Computed values

crystal  space group  case  method  remark  result  experiment
fluorinated monoclinic ZrO2(-111), with 18.0 F per nm²  -  ligand transfer F* + AlCl(CH3)2 → Cl* + AlF(CH3)2, which hands Cl to a top Zr atom (originally bonded to 5 F and 3 O), 1.33 nm² cell  HSE06-D3(BJ)//r2SCAN+rVV10  not checked against measurements; the starting site has a lower form; the surface is metastable, as it has a lower form  adsorption energy E$_{ads}$ prior to reaction, with negative values for exothermic adsorption -1.60 eV; energy of reaction from the isolated reactants to the adsorbed products, without desorption -1.46 eV; energy of reaction from isolated reactants to desorbed products, with the surface in its most stable structure found 0.13 eV  -
HfO$_{2}$($\bar{1}$11) (monoclinic, hydroxylated, 2.3 terminal OH nm⁻² + 2.3 bridging OH nm⁻²)  -  Br atom (bonded to H, and to Hf of the surface; donating an H bond to O) of intact adsorbed HBr, surface coverage 0.76 nm⁻²  PBEsol ΔSCF on r2SCAN+rVV10 geometries  its lab check passed, but had no case like this; at best metastable, as a reacted form is lower  binding energy E$_{b}$ of the bromine 3d5/2 level with respect to the vacuum level of the surface without adsorbates (calibrated to one measured line) 74.98 eV  -
N$_{4}$Si$_{3}$  P6$_{3}$/m, #176  structure type β-Si$_{3}$N$_{4}$, tensile axis ∥ [2$\bar{1}$$\bar{1}$3], other σ$_{ij}$ = 0  r²SCAN  not checked against measurements  critical engineering strain ε$_{c}$ at peak tensile stress 19.2 %  -
adsorbed MoO$_{2}$Cl$_{2}$ on Si(110):H with every surface Si site bearing one H  -  coverage 0.80 per nm², reacted: MoO2HCl2 (with H from the surface, on Si)  RPBE-D3//r2SCAN+rVV10  not checked against measurements; other products may be lower  reactive adsorption energy relative to the gas-phase molecule (negative = exothermic) -0.38 eV  -
BH$_{3}$* dissociation to BH$_{2}$* + H* on Br/Mo(110) with 6.2 Br atoms/nm²  -  1.12 nm² surface supercell  r2SCAN+rVV10//rev-vdW-DF2  not checked against measurements  reaction energy with each species adsorbed separately -0.38 eV  -
L12 Ga$_{3}$Sc  Pm$\bar{3}$m, #221  -  r²SCAN  not checked against measurements  electron-phonon coupling constant λ 0.593; electron–phonon transport coupling parameter 0.598; ω$_{log}$ 16.4 meV  electron–phonon coupling constant = 0.45 (by McMillan's formula, inverted McMillan formula from Tc and the Debye temperature)
single gas-phase pair of neutral Ne and P atoms  -  lowest-lying state found, measured from the free-atom dissociation limit  scalar-relativistic Hartree-Fock  not checked against measurements  interaction energy at a separation of 0.1 Å 11167.8 eV; interaction energy at a separation of 0.125 Å 7845.9 eV; interaction energy at a separation of 0.15 Å 5800.3 eV; interaction energy at a separation of 0.2 Å 3453.6 eV; interaction energy at a separation of 0.25 Å 2184.1 eV; interaction energy at a separation of 0.3 Å 1445.6 eV  -
Co (0001), bare  -  reaction [C5H7O2]* + HfCl4 → Cl* + [C5H7O2]HfCl3* at a full inhibitor layer of acetylacetone (enol) (bound by Hacac → C5H7O2* + ½ H2; 2.7 per nm²), 1.47 nm² surface unit cell  r2SCAN+rVV10  not checked against measurements  ΔE$_{rxn}$ (separated reactants → adsorbed products) -1.12 eV  -
bare AlN(10-10)  -  S atom (bonded to H and C, and to Al of the surface) of intact adsorbed EtSH, coverage 1.08 per nm²  PBEsol ΔSCF on r2SCAN+rVV10 geometries  its lab check passed, but had no case like this; at best metastable, as a reacted form is lower  binding energy E$_{b}$ of the sulfur 2p3/2 level with respect to the vacuum level of the surface without adsorbates (calibrated to one measured line) 169.33 eV  -
hydrogen-terminated germanium (110) with one Ge-H bond per top-layer atom  -  etch step (*Ge)(*GeH)2GeH + HF(g) + NH3(g) → (*Ge)(*GeH)2GeF + H2(g) + NH3(g) (HF replacing H, with NH3 as the proton's relay), 1.36 nm² supercell  HSE06-D3(BJ)//r2SCAN+rVV10 with a CCSD(T) cluster correction  not checked against measurements  E$_{coads}$ (both molecules before reaction, negative when bound) -0.75 eV; ΔE (separated reactants → separated products) -0.25 eV; ΔE$_{rxn}$ from isolated reactants to adsorbed products (before desorption) -0.56 eV; energy required to desorb both gaseous products 0.31 eV  -
Σ19 [1$\bar{1}$0] symmetric tilt grain boundary with (116) boundary planes in RhAl (CsCl structure)  -  -  PBEsol  not checked against measurements  separation energy 4.14 J/m²  -
CsCl-type InLa  Pm$\bar{3}$m, #221  DFT-r2SCAN optimised crystal structure  LAK + Boltzmann transport with a constant mean free path  the same calculation in r2SCAN missed its lab check; the lattice has imaginary phonons at 295 K in one or more functionals; the mean Hall coefficient's sign depends on the scattering that is assumed  ordinary low-field Hall coefficient R$_{H}$ at 295 K (negative for electrons) 6.22 ×10⁻¹⁰ m³/C  -
the gas-phase reaction Al(iPr-amd)Cl2 → Al(CH3)Cl2 + CH3CH(CH3)NCNCH(CH3)CH3  -  iPr-amd: N,N'-diisopropylacetamidinate  rev-vdW-DF2//PBE0-D3(BJ)  not checked against measurements  reaction enthalpy at 298 K 261.6 kJ mol⁻¹  -
gaseous aniline  -  N atom (bonded to 2 H and C), isolated molecule  PBEsol ΔSCF on r2SCAN+rVV10 geometries  -  N 1s XPS binding energy on the vacuum scale with single-line experimental calibration 405.31 eV; XPS chemical shift of N 1s vs. N bonded to 3 H in NH$_{3}$(g) -0.21 eV  -
aqueous oxidation of the Si-H bond of Si(OSiH3)(SiH3)(OH)-H (a cluster model of silicon with oxygen) by HO2⁻  -  stepwise oxidative pathway, 1 M etchant, 3 added explicit waters  LC-ωPBE-D3(BJ)/SMD//B3LYP-D4  this method missed its lab check; the change with temperature is unreliable  base-10 logarithm of the per-bond Eyring rate in s⁻¹ at 80 °C and an etchant concentration of 1 mol L⁻¹ 0.8  -
reaction Ta((CH3)3CN)(N(CH3)2)3* + H* → Ta((CH3)3CN)(N(CH3)2)2* + HN(CH3)2* on N-terminated ε-TaN(10-11)  -  -  rev-vdW-DF2  this method puts whole depositions too far uphill  reaction energy with each species adsorbed separately -1.08 eV  -
SiF$_{2}$(ads) on surface-fluorinated α-phase Al$_{2}$O$_{3}$(0001) with 15.3 bridging F per 100 Å²  -  molecularly adsorbed at 0.73 per nm²  r2SCAN+rVV10  -  surface distortion energy 0.00 eV; E$_{def}$(adsorbate) 0.00 eV; adsorbate-slab interaction energy, excluding deformation energies -0.25 eV; ΔE$_{c}$,nl on adsorption (nonlocal dispersion term) -0.15 eV; ΔE$_{ZPE}$ on adsorption 0.02 eV; maximum harmonic frequency of the adsorbate 850 cm-1  -
bilayer of α-In2Se3-type Ga2Se3 (fourfold side up) on α-In2Se3-type Ga2Se3 (fourfold side down) in AbBcA BcAaB stacking  -  atomic planes listed from the bottom, A/B/C for anions and a/b/c for cations  optB86b-vdW  not checked against measurements  calculated VBM–CBM gap 0.8 eV  -
otherwise clean (001) surface of GaAs in the β2(2×4) structure  -  reaction Ga(CH3)2* → GaCH3* + CH3* (decomposition of an adsorbed fragment; the group's CH3 moves to a surface Ga atom that is two bonds from its site, and its Ga atom bonds to a surface As atom that is bonded to its site) at a threefold atom at the trench's edge and the dimer atom that it bears (Ga-CH3 and As-Ga(CH3)2), surface cell area 2.55 nm²  r2SCAN+rVV10  the surface rearranged as it relaxed  d(C–Ga) at the TS (bond formed) 2.16 Å; d(Ga–As) at the TS (bond formed) 2.33 Å; d(Ga–C) at the TS (bond cleaved) 2.29 Å; lower bound on ν‡ (imaginary mode, absolute value) 114 cm-1  -
Ca/O co-substituted wurtzite Al$_{0.67}$Sc$_{0.33}$N (4.17% of cation sites Ca, 4.17% of anion sites O)  -  relaxed lattice parameters and positions (zero stress), one Al$_{30}$Sc$_{16}$Ca$_{2}$N$_{46}$O$_{2}$ SQS, no configurational averaging  PBEsol  the same calculation in r2SCAN+rVV10 missed its lab check  high-frequency dielectric constant perpendicular to the c axis 5.41; high-frequency dielectric constant parallel to the c axis 5.71  -
the gas-phase silylation Ir(EtCp)(cod) + SiH4 → Ir(SiH3)(cod) + EtCpH  -  EtCpH: 1-ethylcyclopentadiene, cod: 1,5-cyclooctadiene  r2SCAN-D4//ωB97X-D3(BJ)  not checked against measurements  enthalpy of reaction at 298 K 188.1 kJ mol⁻¹  -
amorphous-phase Ta$_{2}$O$_{5}$  -  one Ar atom, at one supercell's bottleneck, ringed by 5 Ta and 5 O atoms and centred 0.56 Å from the nearest atom of the empty host, with a closest Ar–O contact of 2.55 Å  rev-vdW-DF2 on r2SCAN+rVV10 geometries  not checked against measurements; a learned potential made the glass; bonds of the glass change  activation energy for permeation, from the gas phase to the top of the easiest path through the glass 2.95 eV; diffusion activation energy E$_{D}$ (maximum along the most favourable pathway through the glass, measured from the most stable site) 2.56 eV  -
gas-phase reaction MoO2(tBu-amd)2 + NH3 → MoO2(NH2)(tBu-amd) + HtBu-amd  -  tBu-amd: N,N'-di-tert-butylacetamidinato  ωB97M(2)//PBE0-D3(BJ)  not checked against measurements  reaction enthalpy at 298 K 46.9 kJ mol⁻¹  -
reaction Al(CH3CH(CH2)CH3)2(Cp)* → Al(CH3CH(CH2)CH3)2* + (Cp)* on Al-terminated γ-TiAl(110)  -  -  harmonic transition-state theory on optB88-vdW//rev-vdW-DF2  the same calculation in rev-vdW-DF2 missed its lab check on barriers; no saddle was found on the path  lg(k$_{rev}$/s⁻¹) at 300 °C, site-normalised, unit coverages 5.8; log10 of the fraction of gas-phase collisions with the surface that lead to reaction at 300 °C 0.0  -